PBE+D3(BJ) predicts that hexagonal NbMoN$_{2}$I$_{2}$ in P$\bar{6}$m2, no. 187 has a N(E) within ~0.2 eV of E$_{F}$ of 0.697 states/eV per atom. GW (G0W0 from PBEsol) gives trigonal Ga$_{3}$AlN$_{4}$ in P3m1, no. 156 a calculated energy band gap of 3.35 eV. As measured, Al0.25Ga0.75N (alloy) has an optical gap of 4.2 eV (film, nanostructure, 10 K, approximate absorption edge, waveguide layer in GaN quantum dot heterostructure, photoluminescence excitation). GGA-PBE gives trigonal Si$_{3}$Ge$_{2}$Sn in P3m1, no. 156 (+0.75% uniaxial deformation along [1$\bar{1}$00]) a volume of 24.1 Å³ per atom. GGA-PBE predicts that rhombohedral CuNbO$_{3}$ in R$\bar{3}$c, no. 167 has a C44 of 59.69 GPa, a highest phonon frequency at q = 0 for the cell used in the calculation of 744.2 1/cm, a Poisson's ratio ν$_{H}$ in the Hill approximation of 0.393, an aggregate compressional wave velocity V$_{P}$ of 6.718 km s⁻¹, a transverse acoustic velocity v$_{T}$ in polycrystalline form of 2.816 km s⁻¹ and a Debye temperature from elastic constants of 421.1 K. GGA-PBE predicts that tetragonal TaNbSe$_{8}$ in P422, no. 89 (under biaxial strain of +2.4% in the (001) plane) has an a-axis lattice constant of 6.136 Å, a c-axis lattice parameter of 6.448 Å, a calculated density of 6.194 g/cc, an average distance from each atom to its closest neighbor of 2.645 Å, a shortest center-to-vertex distance in the Se coordination polyhedron of 2.632 Å and a distance from Se to its farthest first-shell neighbor of 2.703 Å. GGA-PBE predicts that Au2PbPSb in Amm2 has a volume of 26.6 Å³ per atom. DFT-LDA gives rhombohedral LiTiC$_{2}$O$_{6}$ in R32, no. 155 a N(E) within ~0.2 eV of E$_{F}$ of 0.329 states/eV per atom, a spin polarization P close to the Fermi level of 99.95 % and a largest atomic spin magnetic moment of 0.845 μB. r²SCAN gives CeCdCuO4 in I4mm an a-axis lattice constant of 3.875 Å, a c-axis lattice parameter of 11.69 Å, a calculated density of 7.193 g/cc, an average distance from each atom to its closest neighbor of 2.119 Å, a shortest center-to-vertex distance in the Cu coordination polyhedron of 1.941 Å and a distance from Cu to its farthest first-shell neighbor of 1.941 Å. PET-OMAD-S (machine-learned potential) predicts that orthorhombic WGeSi in Cmcm, no. 63 has a volume of 14.1 Å³ per atom. PET-OMAD-S (machine-learned potential) gives orthorhombic molybdenum monoboride a volume of 10.2 Å³ per atom. When MoB (I41/amd) is measured, the volume is 10.23 Å³/atom (diffraction). GGA-PBE predicts that a freestanding sheet of GaSBr has a harmonic average of the effective mass of holes over crystal directions of 0.463 mₑ. GGA-PBEsol predicts that tetragonal barium hafnium sulfide in I4/mcm, no. 140 (remark: without LO-TO splitting) has a highest optical phonon frequency at Γ of 441 1/cm.